Simulation summary

[PBEsol] PbHfS₃ (#148), +1.5% shear strain between [11-20] and [0001]: calculated smallest valence-to-conduction band gap at the same k-point = 1.631 eV
[r²SCAN0] LiC₂Se₂ (#12): calculated smallest valence-to-conduction band gap at the same k-point = 2.342 eV
[HSE06+D3(BJ)] C₆H₁₀S₆ (#5), at 6 GPa: calculated smallest valence-to-conduction band gap at the same k-point = 2.658 eV
[r²SCANh] C₄H₆N₆Se₃ (#15): calculated smallest valence-to-conduction band gap at the same k-point = 2.047 eV
[r²SCANh] CaAgBi (#186), at 6 GPa (remark: doubtful): calculated smallest valence-to-conduction band gap at the same k-point = 0.599 eV
[SCAN0] Ag₂CdSnTeS₂Se (#8), +2.4% uniaxial strain along [010], other dimensions held: calculated smallest valence-to-conduction band gap at the same k-point = 1.558 eV
[HSE06] Na4BaAs2 (R-3m), +2% biaxial strain in the (10-10) plane: calculated smallest valence-to-conduction band gap at the same k-point = 1.072 eV, hole conductivity effective mass (directional harmonic mean) = 0.333 mₑ, elastic strain energy = 3.755 meV per atom, average in-plane normal stress (+ tensile, − compressive) = 1.065 GPa
[rVV10] Ge₂Sn₃ZnO₆ (#99), at 0.5 GPa: calculated smallest valence-to-conduction band gap at the same k-point = 1.413 eV
[LDA] PbHg₂SeTe₂ (#156), on the lattice of PbCd2SeTe2 (remark: doubtful: the gap is so narrow that the bands may be crossed or inverted): calculated smallest valence-to-conduction band gap at the same k-point = 0.375 eV
[HSE12s] Sr₂BiSbO₄BrCl (#6), at 4 GPa: calculated smallest valence-to-conduction band gap at the same k-point = 4.858 eV
[GW (G0W0@HSE06)] HfSi5N8 (I-4), +3% biaxial strain in the (001) plane: calculated smallest valence-to-conduction band gap at the same k-point = 5.004 eV
[AM05] HfSi₂O₆ (#21), at 5 GPa: calculated smallest valence-to-conduction band gap at the same k-point = 5.502 eV
[r²SCAN] ordered Mg₀.₂₅Zn₀.₇₅Po (#215): calculated smallest valence-to-conduction band gap at the same k-point = 0.455 eV
[DD-RSH-CAM] ULa2O6 (P-3m1): calculated smallest valence-to-conduction band gap at the same k-point = 4.601 eV
[PBEsol+D3(BJ)] MgZn5S4Se2 (P3m1), at 3 GPa: calculated smallest valence-to-conduction band gap at the same k-point = 1.894 eV
[HSE06@PBE] Sr₃Ta₂O₈ (#166), +2% uniaxial strain along [1-100] (remark: doubtful: the cells may differ in a second way, such as a distortion that only some of them made, so their differences needn't come from the stated change): calculated smallest valence-to-conduction band gap at the same k-point = 5.803 eV
[TASK] Zr₂SiGeO₈ (#119): calculated smallest valence-to-conduction band gap at the same k-point = 6.115 eV
[optB88-vdW] C₆H₁₂S₂ (#2), at 1.5 GPa: calculated smallest valence-to-conduction band gap at the same k-point = 2.202 eV
[HSE06] Bi₂CuAgO₄ (#187), on the lattice of Y2CuAgO4: calculated smallest valence-to-conduction band gap at the same k-point = 2.640 eV
[HSE06] Ag₂HfSe₃ (#36): calculated smallest valence-to-conduction band gap at the same k-point = 1.528 eV
[r²SCAN50] ordered InP₀.₃₇₅Sb₀.₆₂₅ (#8), Cm order with 42% unlike pairs: calculated smallest valence-to-conduction band gap at the same k-point = 2.318 eV
[HSE06@PBE] KSnAs (P63mc): calculated smallest valence-to-conduction band gap at the same k-point = 0.683 eV
[evGW@r²SCAN] In₂Ga₃P₄As (#8), at 2 GPa: calculated smallest valence-to-conduction band gap at the same k-point = 2.074 eV
[r²SCAN0] C₇H₁₂Cl₆N₆O₆ (#5): calculated smallest valence-to-conduction band gap at the same k-point = 6.519 eV
[B3PW91] Ca4TeSF4 (Cmmm), -1.2% uniaxial strain along [010]: calculated smallest valence-to-conduction band gap at the same k-point = 4.056 eV, median optical transition energy = 7.305 eV
[r²SCAN] CsBrF₂ (#166): calculated smallest valence-to-conduction band gap at the same k-point = 3.774 eV
[HSE06] Pb₅MgSe₆ (#12): calculated smallest valence-to-conduction band gap at the same k-point = 1.396 eV
[M06] MoO3-II (P21/m), -1% biaxial strain in the (001) plane: calculated smallest valence-to-conduction band gap at the same k-point = 4.898 eV, median optical transition energy = 8.204 eV; vs experimental value: MoO3 (orthorhombic alpha-MoO3, Pnma): smallest direct gap 3.2 eV (nanostructure, diffuse reflectance spectroscopy)
[B3PW91] CdZn₃Se₃Te (#44): calculated smallest valence-to-conduction band gap at the same k-point = 1.765 eV
[HSE06@PBE] PbCdS₂ (#156): calculated smallest valence-to-conduction band gap at the same k-point = 2.508 eV
[HSE06+D3(BJ)] SnPt2Se6 (C2/m), -0.5% uniaxial strain along [010]: calculated smallest valence-to-conduction band gap at the same k-point = 1.589 eV
[r²SCAN] K₄NiPtSe₄ (#8): calculated smallest valence-to-conduction band gap at the same k-point = 1.227 eV